La8Ge3AsTe4 [No. 166], selenium at the tellurium position (site 2 of 2), 1-in-8 replacement; r²SCAN; substitutional energy -0.58 eV
Ba2Ga3Si [No. 69], aluminum at the silicon position, 1-in-4 replacement; r2SCAN+SOC; electronic DOS in a window of about ±0.4 eV centered on the Fermi energy 0.461 states/eV per atom
Ti5MnIr6 (001) surface [No. 10], 13.2 Å thick; PBEsol (remark: not the ground state); electronic DOS in a window of about ±0.2 eV centered on the Fermi energy 0.679 states/eV per atom; spin polarization near the Fermi level -16.22 %; largest single-site spin moment (m_max) 3.145 Bohr magnetons
LaAuGa2 [No. 166], indium at the gallium position, 1-in-16 replacement; r2SCAN+SOC (remark: doubtful: it includes the strain energy of another functional's geometry); substitutional energy 0.36 eV
Mo2SSe2Te [No. 31], neutral molybdenum monovacancy (next to 3 S and 3 Se), supercell size: 24 atoms; DD-RSH-CAM; calculated energy separation between the highest filled and lowest empty states 0.188 eV
Pt2NiCu3 (100) surface [No. 12], 15.6 Å thick; r²SCAN; electronic DOS in a window of about ±0.2 eV centered on the Fermi energy 0.620 states/eV per atom
Hf3S4Se2 [No. 157], neutral interstitial sulfur, supercell size: 27 atoms; DD-PBE0+SOC; calculated largest energy gap near the Fermi level 1.510 eV; calculated energy separation between the highest filled and lowest empty states 1.510 eV
BaNb2O6 [Pbam], Ge substituting for O (site 3 of 3), 4.17% Ge; r²SCAN; calculated largest energy gap near the Fermi level 1.923 eV; calculated energy separation between the highest filled and lowest empty states 0.814 eV [experiment: undoped BaNb2O6 (C2221): band gap 3.77 eV (powder, diffuse reflectance)]
SrCaPtAu [F-43m]; r²SCAN; calculated bandgap energy 0.00 eV
Zn2HgBiI3 [No. 6]; vdW-DF3-opt1 (remark: doubtful: it includes the strain energy of another functional's geometry); ΔE_f -0.43 eV atom⁻¹
SrPt4In [No. 216], aluminum at the indium position, 1-in-4 replacement; PBEsol; substitutional energy 0.24 eV
MoSi2-type Ti2Pd; optB88-vdW; electronic DOS in a window of about ±0.4 eV centered on the Fermi energy 0.796 states/eV per atom
CdAlSbSe [No. 160], tin at the antimony position, 1-in-16 replacement; LDA (remark: doubtful: it includes the strain energy of another functional's geometry); substitutional energy 1.33 eV
NiCu5Al4 [No. 8], neutral aluminum monovacancy (next to 2 Al, 8 Cu and 1 Ni), 30-atom host supercell, chemical potentials taken from the elemental phases; r²SCAN; defect formation enthalpy ΔH_f 2.13 eV
SrCuSF (100) surface [No. 129], 9.7 Å thick; HISS; EA 1.74 eV
CdZn4S3Se2 [No. 119]; PBEsol; incompressibility 70 GPa
Ca2AgIn5 [No. 139], neutral indium-on-silver antisite defect, 32-atom host supercell, chemical potentials taken from the elemental phases; HSE06 (remark: doubtful: it includes the strain energy of another functional's geometry); defect formation enthalpy ΔH_f -0.38 eV
Zr3In [I4/mmm], neutral Zr vacancy (site 2 of 2), 36-atom cell; PBEsol; electronic DOS in a window of about ±0.4 eV centered on the Fermi energy 0.989 states/eV per atom
La3CoBi [No. 166], aluminum at the cobalt position, 1-in-7 replacement; HSE06; electronic DOS in a window of about ±0.4 eV centered on the Fermi energy 0.683 states/eV per atom
CdZn6Te7 [No. 160], neutral tellurium monovacancy (site 5 of 7), supercell size: 42 atoms; LDA; calculated largest energy gap near the Fermi level 0.824 eV; calculated energy separation between the highest filled and lowest empty states 0.824 eV
Sc4Ir2Si, thin (0001)-oriented layer, ≈15-Å-thick layer with the outermost Sc substituted by Y, indices in the ordered crystal's lattice basis; MS-B86bl; electronic DOS in a window of about ±0.2 eV centered on the Fermi energy 0.517 states/eV per atom
Ba2Cd (110) surface [No. 139], 11.9 Å thick; r2SCAN+SOC; surface energy γ 0.39 J m-2
AlGa [R-3m], neutral Al vacancy, under -1.5% of biaxial strain in the (0001) plane ({111} on the underlying cubic axes), 32-atom cell, Al-rich; PBEsol; defect formation enthalpy ΔH_f 0.21 eV
NbIr [Pmma], Zn substituting for Ir (site 1 of 2), 1 in 12; r²SCAN (remark: doubtful: the average over energy may be far from the value at the Fermi level itself, and can even change the other way); electronic DOS in a window of about ±0.4 eV centered on the Fermi energy 0.789 states/eV per atom
InGaO3 II; HISS; calculated largest energy gap near the Fermi level 4.356 eV; calculated energy separation between the highest filled and lowest empty states 4.356 eV [experiment: InGaO3 (β-Ga2O3 type, C2/m): band gap 3.3 eV (approximate)]
CuFeSe2 (copper iron selenide) [No. 111], cadmium at the copper position (6-fold site), 1-in-8 replacement; r2SCAN+rVV10; calculated largest energy gap near the Fermi level 0.286 eV; calculated energy separation between the highest filled and lowest empty states 0.000 eV
TaAs2 (tantalum diarsenide) [No. 139], (110) slab, 9.6 Å thick; PET-OMat-S (machine-learned potential); surface energy γ 0.60 J m-2
Zr2Ta2WC5 (100) surface [No. 12], 4.6 Å thick; r²SCAN; surface energy γ 3.65 J m-2
CaMo6Se8 [No. 148], iodine at the selenium position (next to 1 Ca and 3 Mo), 1-in-16 replacement; BLYP; electronic DOS in a window of about ±0.4 eV centered on the Fermi energy 0.381 states/eV per atom
MnN [I4/m], (110) surface, 5.3 Å film; PBEsol; electronic DOS in a window of about ±0.2 eV centered on the Fermi energy 0.912 states/eV per atom
Y2CoAg (110) surface [No. 123], 9.5 Å thick; r²SCAN (remark: doubtful: it includes the strain energy of another functional's geometry); surface energy γ 1.18 J m-2
ZrCo4Ge6 (001) surface [No. 121], 4.3 Å thick; r²SCAN; E_vac − E_F 5.06 eV